Na2Ti6O13 (sodium titanium oxide) in C2/m | PBE0 | atomic volume: 12.1 Å3/atom [lab value: volume = 12.20 Å³/atom (diffraction)]
MgCu2-type CaAl2 | HSEsol | atomic volume: 21.0 Å3/atom [lab value: volume = 21.49 Å³/atom (diffraction)]
Ta5Ge3 (tantalum germanide) in I4/mcm | revPBE+D3 | atomic volume: 16.1 Å3/atom
La-In compound LaIn3 in Pm-3m | SCAN | atomic volume: 26.8 Å3/atom
brownmillerite Sr2Co2O5 in Ima2 | r²SCAN | atomic volume: 13.3 Å3/atom [lab value: volume = 13.36 Å³/atom (diffraction)]
zircon-type ZrSiO4 | PBEsol | atomic volume: 10.9 Å3/atom [lab value: volume = 10.94 Å³/atom (diffraction)]
cubic BaZrO3 in Pm-3m | vdW-DF2 | atomic volume: 15.8 Å3/atom [lab value: volume = 14.73 Å³/atom (diffraction)]
rock salt PrAs | optB86b-vdW | atomic volume: 27.6 Å3/atom [lab value: volume = 26.96 Å³/atom (diffraction)]